formula  space group  case  method  remark  electron affinity [eV]  lab value
SnSeS  #74  (110)-oriented surface, t_film = 10.8 Å  HSE06@PBE  -  5.13  -
AlIn2N3  -  slab cut parallel to the (100) plane, thickness t ≈ 10 Å (ordered-cell indices), Sb substitution at the outermost In sites  HSE06@PBE  -  2.98  -
SiO2  #33  (010)-oriented surface, t_film = 10.7 Å  DFT-LDA  -  4.08  SiO2 (amorphous): electron affinity = 0.9 eV (298 K)
LiSbTe2  P-421m  (100) surface, 11.0 Å film  DFT (PBEsol)  doubtful: the cell's symmetry or starting geometry may have kept it from a lower structure  4.73  -
ordered In0.5Ga0.5P  #31  (100)-oriented surface, t_film = 6.0 Å  PBE+D3(BJ)  -  4.68  -
orthorhombic GeS  #62  isolated sheet, number of layers: 3  r²SCAN+rVV10  -  3.55  GeS (Pnma): electron affinity = 4.11 eV (photoemission ionisation energy minus band gap)
B2NAs  C2/m  (010) surface, 5.3 Å film  DFT-LDA  -  5.19  -
wurtzite ZnS  -  (11-20)-oriented surface, t_film = 5.7 Å  DFT-LDA  -  3.76  ZnS (phase not stated): electron affinity = 3.9 eV (300 K)
2H-SnS2  #164  isolated sheet, 1 ML  hybrid DFT (HSE06)  -  4.91  SnS2 (P-3m1): electron affinity = 4.16 eV (single crystal, 300 K, slight surface contamination, possible band bending, XPS and IPES)
B6N3As2P  P31m  (10-10) surface, 8.9 Å film  DFT (PBE)  -  4.14  -
InBP2  -  (11-20) film, about 7 Å thick (on the ordered crystal's own axes)  DFT (r2SCAN)  -  4.21  -
HfSe2  -  isolated sheet  hybrid DFT (HSE06)  -  4.77  -
Pb6S5Se  #10  (110)-oriented surface, t_film = 3.7 Å  DFT (PBE)  -  3.65  -
GaAlNP  P3m1  (11-20) surface, 3.5 Å film  optB86b-vdW  -  3.22  -
WZ InAs  -  (11-20)-oriented surface, t_film = 6.4 Å  DFT-LDA  -  4.50  InAs (cubic, F-43m): electron affinity = 4.9 eV
Si3N4  -  slab cut parallel to the (0001) plane, ~7 Å thick  PBE+D3(BJ)  -  3.85  -
ordered Ga0.6Al0.4As  #44  (100)-oriented surface, t_film = 4.1 Å  DFT-LDA  -  3.76  -
chalcopyrite GaAgTe2  -  (110)-oriented surface, t_film = 6.7 Å  DFT (PBE)  -  4.12  -
ordered Mg0.2Zn0.8S  #160  (11-20)-oriented surface, t_film = 7.8 Å  DFT (r2SCAN)  -  3.16  -
ordered Ga0.2Al0.8Sb  #44  (100)-oriented surface, t_film = 8.7 Å  DFT (r2SCAN)  -  4.04  -
ordered GeSe0.5S0.5  -  isolated sheet  DFT (PBEsol)  -  3.39  -
Bi3ScSb4Se4Te8  -  isolated sheet  hybrid DFT (HSE06)  doubtful  4.45  -
ScInO3  #12  (100)-oriented surface, t_film = 17.2 Å  DFT (PBEsol)  -  4.12  -
Ge-III  -  (001)-oriented surface, d_slab = 8.9 Å, hydrogen termination  DFT (PBE)  -  3.82  -